crystal  space group  system  method  remark  result  lab value
CaO$_2$  #63  biaxial ε$_∥$ = +1.5%, (001) plane  DFT-HSE06  -  volume 14.6 Å³ per atom  -
AgNb$_2$  #12  -  DFT-HSE06  -  volume 17.6 Å³ per atom  -
NiTiZr$_2$  #123  -  DFT (LDA)  -  Debye temperature derived from elastic moduli 323.8 K  -
SnOsNbLi  #216  -  MACE-MPA-0 (machine-learned potential)  -  frequency of the highest optical mode at Γ in the computed cell 391.9 cm⁻¹  -
Li$_6$PO$_5$I  #216  -  BLYP  doubtful: it includes the strain energy of another functional's geometry  formation energy from the elements -2.21 eV atom⁻¹  -
HfZr2TiO8  P-42m  +1% biaxial strain in the (100) plane, other dimensions held  DFT-PBEsol  -  lowest zone-center optical phonon frequency (negative if imaginary) 106.4 cm⁻¹; mean electronic dielectric constant ε$_∞$ 5.747; direction-averaged n(0) 2.397  -
ordered In$_{0.8}$Al$_{0.2}$N  #119  -  DFT-r2SCAN  -  volume 14.4 Å³ per atom  -
WTaSe$_3$Te  #156  -  r2SCAN+D3(BJ)  -  near-Fermi-level density of states (DOS, window half-width ≈ 0.2 eV) 0.490 states/eV per atom  -
V$_2$Se$_2$BrCl  #6  -  rVV10  -  volume 22.7 Å³ per atom  -
ReMo$_2$SSe$_5$  #8  biaxial ε$_∥$ = -1.6%, (001) plane  r2SCAN+D3(BJ)  -  lowest zone-center optical phonon frequency (negative if imaginary) 65.86 cm⁻¹  -
Sb6GaP3As4  R3m  on the lattice of In6GaP3As4  DFT-r2SCAN  -  lowest zone-center optical phonon frequency (negative if imaginary) -42.17 cm⁻¹  -
skippenite (Bi$_2$Se$_2$Te)  -  +1.2% shear deformation between [1$\bar{1}$00] and [11$\bar{2}$0]  r2SCAN+rVV10  -  strain-induced change in total energy 0.382 meV per atom; tangential stress 0.331 GPa  -
B2 RuAl  Pm-3m  -  DFT-HSE06  -  volume 13.1 Å³ per atom  volume = 13.39 Å³/atom (diffraction)
perovskite KZnF3  Pm-3m  -1.5% biaxial strain in the (001) plane  PET-OMAD-S (machine-learned potential)  -  strain-induced change in total energy 2.886 meV per atom; avg. in-plane stress (+ = tension) -2.375 GPa  -
InAs  #194  -  PBEsol+D3(BJ)  -  volume 22.1 Å³ per atom  InAs (F-43m): volume = 27.79 Å³/atom (diffraction)
IrScMgGe  #216  -  PET-OMat-S (machine-learned potential)  -  bulk modulus B 118 GPa  -
Ti$_3$N$_4$  #166  -  DFT-PBEsol  without LO-TO splitting  ω$_{max}$(Γ) 709 cm⁻¹  -
LaCa$_2$P$_2$  #166  -  HSE06+D3(BJ)  -  lowest zone-center optical phonon frequency (negative if imaginary) 105.0 cm⁻¹  -
Al$_2$In$_2$SeTe$_3$  #156  -  rMS-RPBEl  -  computed minimum direct energy gap 0.606 eV  -
wolframite-type MoNiO$_4$  -  uniaxial strain ε = +2.4% along [100]  PBEsol+SOC  not the ground state  max. atomic spin moment m$_s$ 1.520 Bohr magnetons; maximum magnitude of the site-projected orbital moment 0.160 Bohr magnetons  unstrained MoNiO4 (C2/m): ordered moment = 1.62 μB (for Ni, 1.5 K, neutron powder diffraction)
MgHg2Zn3S6  P3m1  at 2 GPa  DFT-HSE06  -  computed E$_{gap}$ 1.91 eV  -
La2Sc4InGa5  I4/mmm  -  DFT (LDA)  doubtful: it includes the strain energy of another functional's geometry  formation energy from the elements -0.59 eV atom⁻¹  -
tetragonal Ba2HFBr2  P-4m2, No. 115  -  vdW-DF2  without LO-TO splitting  ω$_{max}$(Γ) 789 cm⁻¹  -
ilmenite-type SnCdO$_3$  -  -  DFT (LDA)  -  volume 12.7 Å³ per atom  -
CdLi$_2$I$_4$  #12  -  DFT-HSE06  -  lowest zone-center optical phonon frequency (negative if imaginary) 30.79 cm⁻¹  -
NiTiC  #189  -  DFT (LDA)  doubtful: it includes the strain energy of another functional's geometry  formation energy from the elements -0.48 eV atom⁻¹  -
ordered CdS$_{0.2}$Te$_{0.8}$  #119  -  PET-OMAD-S (machine-learned potential)  without LO-TO splitting  ω$_{max}$(Γ) 231 cm⁻¹  -
Mo$_8$W$_2$NbTa  #2  -  DFT-HSE06  -  volume 15.8 Å³ per atom  -
AlCu$_2$Ni  #216  -  AM05  -  near-Fermi-level density of states (DOS, window half-width ≈ 0.2 eV) 0.398 states/eV per atom; average v$_F$ 8.142 10⁵ m/s  -
ordered Al$_{1.5}$In$_{0.5}$S$_3$  #146  in the unit cell of Sc$_3$InS$_6$  DFT-PBEsol  -  lowest zone-center optical phonon frequency (negative if imaginary) 84.65 cm⁻¹  -
VIr3  Pm-3m  -  DFT (LDA)  -  volume 13.5 Å³ per atom  volume = 13.83 Å³/atom (diffraction)
In$_4$Au$_2$Pd  #166  -  PET-OMat-S (machine-learned potential)  -  elastic stiffness constant C$_{44}$ 25.87 GPa; Hill-averaged Poisson ratio 0.397  -